First-principles data

crystal & space group & case & method & remark & result & observed \\
\hline
orthorhombic ordered KNa$_{0.5}$Li$_{0.5}$ZnSe$_{2}$ & C222 & at the lattice parameters of K$_{2}$NaLiZn$_{2}$Te$_{4}$ & r²SCAN & - & mean nearest-neighbour distance 2.839 Å; mean distance d$_{avg}$ of the 4 nearest atoms from the Se site 2.648 Å & - \\
tetragonal Pt$_{2}$Al$_{3}$ & I4/mmm & at the lattice parameters of Ru$_{2}$Al$_{3}$ & HSEsol & - & softest optical mode frequency at q = 0 (negative if unstable) 84.49 cm-1 & - \\
trigonal ordered Hf$_{1.5}$Zr$_{0.5}$BS & P3m1 & - & HISS & - & theoretical VBM–CBM gap 0.0 eV & - \\
Cd6SSeTe4 & P3m1 & - & HLE17 & - & electronic density of states near the Fermi level (within about 0.4 eV) 0.287 states/eV per atom & - \\
tetragonal CaAu$_{3}$Si & I4mm & - & LDA & - & volume per atom 19 A^3/atom & - \\
cubic Mg$_{2}$RuH$_{6}$ & Fm$\bar{3}$m & - & LDA & - & m$_{e}$* 0.70 m_0 & - \\
monoclinic Y$_{3}$Lu$_{5}$O$_{4}$ & C2 & - & r2SCAN+D3(BJ)-ATM & - & heat of formation -2.0 eV per atom & - \\
B3Al2P2Sb3 & R3m & - & PET-MAD-S 1.6 (machine-learned potential) & - & softest optical mode frequency at q = 0 (negative if unstable) 61.05 cm-1 & - \\
cubic Ti$_{5}$Cu$_{3}$ & Im$\bar{3}$m & - & HSE & doubtful: it includes the strain energy of another functional's geometry & heat of formation 0.1 eV per atom & - \\
rhombohedral ordered In$_{0.2}$Ga$_{0.8}$P$_{0.4}$As$_{0.6}$ & R3m & at 1 GPa & LDA & - & theoretical direct band gap 0.530 eV & - \\
tetragonal Y$_{2}$PtCu & P4/mmm & - & PET-MAD-S 1.6 (machine-learned potential) & - & softest optical mode frequency at q = 0 (negative if unstable) 47.09 cm-1 & - \\
orthorhombic tricopper germanide & - & -0.5% axial strain in the [001] direction & GGA-PBEsol & - & volume per atom 12 A^3/atom & - \\
cubic LiNiH$_{3}$ & Pm$\bar{3}$m & - & GGA-PBEsol & - & B$_{0}$ 99 GPa & - \\
tetragonal VMo$_{3}$Cu$_{4}$Al$_{4}$ & I4mm & - & r²SCAN & - & electronic density of states near the Fermi level (within about 0.4 eV) 0.442 states/eV per atom; highest phonon frequency at q = 0 for the cell used in the calculation 319.9 cm-1; excess enthalpy over a mechanical mixture of P4/nmm VCuAl and P4/nmm MoCuAl 1.839 meV/atom & - \\
V2MoCr & Fm-3m & -0.75% uniaxial strain along [110] & MACE-MPA-0 (machine-learned potential) & - & softest optical mode frequency at q = 0 (negative if unstable) 244.4 cm-1 & - \\
ZnPd2Cu & Fm-3m & on the lattice of MgPd2Cu & HSE & without LO-TO splitting & top zone-centre optical mode 184 cm-1 & - \\
hexagonal HfPd$_{2}$Si & P6$_{3}$/mmc & - & GAM & - & heat of formation -0.6 eV per atom & - \\
orthorhombic ordered AuTe0.5Se0.5 & Cmc2_1, No. 36 & - & HSE & doubtful: it relaxed to a cell whose proportions differ from the given one's by over 8% & heat of formation 0.0 eV per atom & - \\
cubic ScZrW$_{4}$ & F$\bar{4}$3m & - & PET-OMAD-S (machine-learned potential) & without LO-TO splitting & top zone-centre optical mode 263 cm-1 & - \\
tetragonal CaHf$_{2}$Ir$_{2}$ & I4/mmm & - & MACE-MPA-0 (machine-learned potential) & - & C44 20.95 GPa; Poisson's ratio from the Hill-averaged bulk and shear moduli 0.380; longitudinal wave speed c$_{L}$ in a polycrystal 3.569 km/s; polycrystalline transverse sound velocity 1.570 km/s; Debye temperature Θ$_{D}$ from the average sound velocity 187.7 K & - \\
tetragonal Cu$_{2}$ZnSiSe$_{4}$ (copper zinc silicon selenide) & I$\bar{4}$2m & - & TASK & - & theoretical VBM–CBM gap 1.4 eV & Cu2ZnSiSe4 (wurtz-stannite, Pmn21): band gap 2.2 eV (indirect, E parallel to c, extrapolated to 0 K) \\
tetragonal Pt$_{4}$Pd$_{3}$Si & I4/mmm & [110], [001] shear strain component = +1.12% & r2SCAN+SOC & - & electronic density of states near the Fermi level (within about 0.2 eV) 0.903 states/eV per atom & - \\
MgCdZnTe2Se & C2 & - & r2SCAN+SOC & - & m$_{e}$* 0.14 m_0 & - \\
monoclinic ordered Sc$_{0.4}$In$_{0.2}$Ga$_{0.4}$N & C2/m & - & optB88-vdW & doubtful & harmonic mean of the directional hole effective masses 0.523 m_0 & - \\
orthorhombic Ta$_{2}$O$_{5}$ (tantalum(V) oxide) & Pmmn & biaxially strained by +0.8% in the (100) plane & PET-OMAD-S (machine-learned potential) & doubtful & elastic strain energy 2.192 meV/atom; average in-plane normal stress (+ tensile, − compressive) 2.966 GPa & - \\
rhombohedral La$_{2}$FeZnO$_{6}$ & R$\bar{3}$ & at 15 GPa & PBEsol+DMFT & - & long-time d-shell moment in the paramagnet (maximum over sites) 1.958 Bohr magnetons; largest instantaneous d-electron local moment 2.276 Bohr magnetons & - \\
cubic Cu$_{2}$Ag & Fd$\bar{3}$m & - & rMS-RPBEl & - & volume per atom 14 A^3/atom & - \\
GaAl3As2Sb2 & P3m1 & +2.25% shear strain between [0001] and [11-20] & PET-OMat-S (machine-learned potential) & - & softest optical mode frequency at q = 0 (negative if unstable) 40.85 cm-1 & - \\
CaAuZn2Si & I4mm & -3.6% uniaxial strain along [100] & WC & - & electronic density of states near the Fermi level (within about 0.2 eV) 0.341 states/eV per atom & - \\
LaRu2GeP & I4mm & - & PET-OMat-S (machine-learned potential) & - & B$_{0}$ 118 GPa & - \\
hexagonal ordered NbAs$_{0.4}$P$_{0.6}$ & P$\bar{6}$m2 & - & N12 & - & electronic density of states near the Fermi level (within about 0.2 eV) 0.204 states/eV per atom & - \\
fluorite cerium(IV) oxide & - & +0.8% axial strain in the [110] direction & r²SCAN & without LO-TO splitting & top zone-centre optical mode 436 cm-1 & unstrained CeO2 (fluorite, Fm-3m): highest zone-centre phonon 465 cm⁻¹ \\